First-principles data

monoclinic Al2NaS3I (space group Cm), ε_biax = -0.75% in the (001) plane by r²SCAN → mean atomic volume 26.3 A^3/atom
γ-Nb4N3 (space group I4/mmm) by HSE06 → DOS within ~0.2 eV of E_F 0.307 states/eV per atom
RuAl (space group R-3m) by LDA → mean atomic volume 12.9 A^3/atom; vs measured: RuAl (Pm-3m): volume 13.39 Å³/atom (diffraction)
NbCuZn (space group P-6m2) by PBEsol → wavenumber of the lowest-lying optical phonon at the Brillouin zone centre (negative if imaginary) 89.02 cm^-1, phonon contribution to the basal-plane electrical resistivity at 300 K 67.40 μΩ cm, c-axis resistivity due to electron-phonon scattering at 300 K 17.77 μΩ cm, total EPC strength λ 0.646, electronic mean free path ℓ at 300 K 3.249 nm
orthorhombic gallium aluminum arsenide Ga5AlAs6 (space group C222) by LDA → calculated min. direct gap 0.541 eV
tetragonal beryllium sulfide BeS (space group P42/mnm) by N12 → calculated min. direct gap 4.026 eV
monoclinic scandium titanium niobium oxide Sc2TiNbO7 (space group Cm) by HSE06 → mean atomic volume 13.4 A^3/atom
hexagonal aluminum niobium boride AlNb2B6 (space group P6/mmm), in the MgNb2B6 lattice by r²SCAN → DOS within ~0.2 eV of E_F 0.245 states/eV per atom
W2ZrTiN4 (space group P3m1) by r²SCAN → phonon contribution to the basal-plane electrical resistivity at 300 K 51.01 μΩ cm, c-axis resistivity due to electron-phonon scattering at 300 K 305.9 μΩ cm, total EPC strength λ 0.878, electronic mean free path ℓ at 300 K 2.339 nm
rhombohedral titanium iron oxide TiFeO3 (space group R3c) by PBEsol+SOC → net spin moment 0.00 Bohr magnetons per atom
K4Na3LiS2Se2 (space group Fmm2) by r²SCAN (remark: doubtful) → orientationally averaged effective hole mass (harmonic average) 1.468 m_0
Ni2AuCu (space group Cmmm) by PBEsol → calculated band-gap energy 0.00 eV